Simulation summary

When hexagonal SiO2 (silica) (space group P6_222, no. 180) is calculated with non-SCC DFTB (tight binding), the relative total energy (P1 phase taken as zero) is -23.20 meV atom⁻¹.

When AlNbRu6 (space group P4/mmm) is calculated with PET-OMat-S (machine-learned potential), the volume per atom is 14.4 Å³/atom.

In the lab, unstrained TiO2 (rutile, P42/mnm) shows a band gap of 3.0 eV. We ran DFT-LDA on rutile titanium dioxide (+1% (001) biaxial strain, out-of-plane dimension fixed) and found that its calculated band gap is 1.81 eV.

When orthorhombic ordered Hf0.5Zr0.5O2 (space group Pmmn, no. 59) is calculated with DFT-LDA, the calculated band gap is 4.10 eV.

When rhombohedral ordered Na0.5Li0.5NbO3 (space group R3, no. 146) (biaxial ε_∥ = -0.75%, (11-20) plane) is calculated with MACE-MPA-0 (machine-learned potential), the E(ε) − E(0) is 0.758 meV atom⁻¹ and the mean in-plane stress (negative in compression) is -1.381 GPa.

When tetragonal BaSnHf2O6 (space group P4/mmm, no. 123) (at 10 GPa) is calculated with DFT (r2SCAN) (remark: doubtful), the hole conductivity effective mass (directional harmonic mean) is 0.820 m_0.

When orthorhombic ordered In0.5Ga0.5P0.5As0.5 (space group Pmm2, no. 25) (biaxial ε_∥ = +1.5%, (001) plane) is calculated with DFT-LDA, the volume per atom is 23.8 Å³/atom.

When orthorhombic TaVO4 (space group Cmmm, no. 65) (lattice fixed to that of TaNbO4) is calculated with DFT (PBEsol), the electronic density of states near the Fermi level (within about 0.2 eV) is 0.488 states/eV per atom, the spin polarization near E_F is 81.39 % and the maximum atom-resolved spin moment is 1.602 μB.

We ran r2SCAN+D3(BJ)-ATM on monoclinic Ga4ScAlN6 (space group Cm, no. 8) (ε_[001] = -1.2%, uniaxial) and found that its conduction-band effective mass is 0.24 m_0.

We ran PET-MAD-S 1.6 (machine-learned potential) on trigonal Al3NSb2 (space group P3m1, no. 156) and found that its formation energy per atom is -0.08 eV/atom.

Measurements on FeSe (Cmme) find a = 5.309, b = 5.331, c = 5.487 Å (50 K, neutron powder diffraction, on the paper's own axes). Measurements on unstrained FeSe (P4/nmm) find a density of 6.7 g/cm³ (300 K). When orthorhombic FeSe (iron selenide) (space group Cmme, no. 67) (biaxial ε_∥ = +1.5%, (001) plane) is calculated with rev-vdW-DF2, the a-axis length is 5.162 Å, the length of lattice vector b is 5.257 Å, the c-axis lattice parameter is 5.485 Å, the volumetric mass density is 6.015 g cm⁻³, the avg. NN distance r_NN is 2.334 Å and the smallest first-neighbour distance of iron is 2.334 Å.

When trigonal CdSiSbCl (space group P3m1, no. 156) is calculated with rev-vdW-DF2, the electronic density of states near the Fermi level (within about 0.2 eV) is 0.516 states/eV per atom.